Computed values

In experiments on Fe4N (P-43m), the volume is 10.89 Å³/atom (diffraction).
Q: What does revPBE+D3 give for gamma′-Fe4N in Pm-3m?
A: The volume is 10.6 Å³ per atom.

Experimentally, CoP3 (Im-3) has a formation enthalpy of -65 kcal/mol, or -0.705 eV/atom (298 K).
Q: What does BEEF-vdW, with its ensemble's spread give for skutterudite CoP<sub>3</sub>?
A: The energy of formation is -0.44 eV per atom.

Q: What does PBE give for orthorhombic La<sub>2</sub>ZrS<sub>5</sub> in Pnma?
A: The energy of formation is -2.00 eV per atom.

As measured, Cs3Sb2I9 (P-3m1) has a volume of 45.73 Å³/atom (diffraction).
Q: What does PBE0 give for Cs3Sb2I9 in P-3m1?
A: The volume is 48.5 Å³ per atom.

Task: estimate the r2SCAN+D3 result for Gd4GaSbS9 in Aea2 (remark: in its own antiferromagnetic order).
Answer: net moment 0.00 μB per atom

As measured, Th3N4 (R-3m) has a band gap of 1.7 eV.
Task: estimate the r2SCAN-L result for rhombohedral Th<sub>3</sub>N<sub>4</sub> in R-3m.
Answer: calculated band gap 1.65 eV

In experiments on LaN (Fm-3m), the formation enthalpy is -301.5 kJ/mol (298 K).
Q: What does optB86b-vdW give for NaCl-type LaN?
A: The energy of formation is -1.48 eV per atom.

Q: What does r²SCAN give for filled skutterudite CeRu₄P₁₂?
A: The volume is 15.4 Å³ per atom.